Task: estimate the r2SCAN result for Ti$_2$Nb$_3$Ge$_3$ (space group P3, trigonal) (remark: the magnetic order is undecided).
Answer: largest atomic moment 0.36 μB, magnetisation 0.00 T, size of the spin polarisation at Fermi level 0.0 % and lead of parallel spins over the best other order -2 meV per magnetic atom

Q: What does vdW-DF-cx give for the (001) surface of ThNCl (space group P4/nmm)?
A: The ionization energy is 5.82 eV.

Q: What does r2SCAN give for RbNaAl2SnSi (space group P4/nmm)?
A: The magnetic moment is 0.00 μB per atom.

Q: What does r2SCAN+rVV10 give for TlYSe2 (space group R-3m)?
A: The volume is 28.6 Å³ per atom.

Q: What does r2SCAN give for rubidium tetrafluoroborate (space group P4$_2$/nmc, tetragonal)?
A: The calculated least direct gap is 8.70 eV.

Task: estimate the B3LYP-D3(BJ) result for (CH3)2SiH(OCH3) at T = 235 °C.
Answer: saddle energy on oxide 0.85 eV and reaction energy on oxide -0.28 eV

Task: estimate the r2SCAN+rVV10 result for a neutral Se vacancy in Tl3VSe4 (space group I-43m).
Answer: change of the net moment by a vacancy 2 μB

Task: estimate the r2SCAN+rVV10 result for β-NaFeO2-type lithium gallium selenide.
Answer: magnetic moment 0.00 μB per atom

Q: What does r2SCAN+D4 give for NbMoO$_5$Cl (space group Pm, monoclinic)?
A: The formation energy is -2.28 eV per atom.

Task: estimate the r2SCAN result for the (11-21) facet of TbNiZn (space group P-62m, hexagonal) (non-spin-polarized).
Answer: surface energy 1.26 J/m²

Task: estimate the r2SCAN result for the (11-21) facet of ScOsSi (space group P-62m, hexagonal) (remark: on the ScSi side of (11−21), nearest to Os and Si).
Answer: barrier to splitting adsorbed N2 in r2SCAN 0.83 eV and energy of N2's fragments side by side in r2SCAN -2.19 eV

Q: What does r2SCAN give for LiSiON (space group P42/m)?
A: The formation energy is -2.01 eV per atom.

Q: What does r2SCAN+rVV10 give for CoSn2TaS8 (space group Pm)?
A: The calculated band gap is 0.59 eV.

Task: estimate the r2SCAN result for La2MgO4 (space group I4/mmm).
Answer: volume 13.6 Å³ per atom

Task: estimate the r2SCAN result for Cu$_3$CdGaS$_4$ (space group Fmm2, orthorhombic).
Answer: volume 18.6 Å³ per atom

Task: estimate the r2SCAN result for Li$_2$SrO$_2$ (space group P-3m1, trigonal).
Answer: calculated least direct gap 5.07 eV

Q: What does PBE give for AuIn2 (space group Fm-3m)?
A: The magnetic moment is 0.00 μB per atom.

Q: What does diode avalanche simulation with ionisation coefficients from HSE06-matched PBE bands and PBE phonons give for 0.65 µm of Ga4As3P, doped to 1e15 cm⁻³?
A: The breakdown voltage is 25.9 V.

Task: estimate the HSE06+D3 result for BeGa2Se4 (space group I-4).
Answer: formation energy -0.78 eV per atom

Q: What does r2SCAN give for MgSO$_4$·H$_2$O (space group C2/c, monoclinic)?
A: The hole self-trapping energy is 0.90 eV and the depth of the self-trapped hole's level is 2.27 eV.

Q: What does r2SCAN give for Cs3MgCl5 (space group I4/mcm)?
A: The electronic permittivity by r2SCAN is 2.51.

Q: What does r2SCAN give for ScPd3 (space group P63/mmc)?
A: The volume is 15.8 Å³ per atom.
Experiment gives ScPd3 (Pm-3m) a volume of 15.50 Å³/atom (diffraction).

Q: What does r2SCAN give for CuScTe$_2$ (space group I-42d, tetragonal)?
A: The magnetic moment is 0.00 μB per atom.

Q: What does r2SCAN+rVV10 give for rhombohedral calcium uranate?
A: The volume is 12.6 Å³ per atom.

Q: What does HSE06 give for InGaS3 (space group Cc)?
A: The calculated least direct gap is 3.12 eV.
Experiment gives InGaS3 (P61) a band gap of 2.73 eV (imaging spectroscopic ellipsometry).

Task: estimate the optB86b-vdW result for arsenic pentafluoride (space group P6$_3$/mmc, hexagonal).
Answer: formation energy -2.11 eV per atom

Q: What does r2SCAN+rVV10 give for Sr$_2$LaN$_2$ (space group R-3m, rhombohedral)?
A: The magnetic moment is 0.00 μB per atom.

Task: estimate the PET-MAD corrected by r2SCAN, by classical dynamics result for Ba$_3$ClF$_5$ (space group R3m, rhombohedral) (element: F, temperature: 800, vacancies: 0).
Answer: log10 of F's tracer diffusion coefficient (or its upper limit) at 800 K in the perfect crystal, in dynamics under a potential corrected by DFT -5.46 cm²/s, log ionic conductivity of F (or its upper limit) at 800 K in the perfect crystal -0.41 log₁₀ of S/cm and activation energy of F's diffusion in the perfect crystal, in dynamics under a potential corrected by DFT 0.34 eV

Task: estimate the DD-RSH-CAM result for ZnNiF$_6$ (space group P312, trigonal).
Answer: calculated band gap by DD-RSH-CAM 7.91 eV

Task: estimate the r2SCAN+rVV10 result for BaInSnH (space group P3m1, trigonal).
Answer: calculated band gap 0.68 eV

Task: estimate the r2SCAN result for LaCu$_3$Zn$_2$ (space group P6/mmm, hexagonal).
Answer: volume 16.5 Å³ per atom

Task: estimate the PBEsol result for Si: silicon with 2 Si added, in charge state +2, structure 15f3ba.
Answer: energy from the start -0.85 eV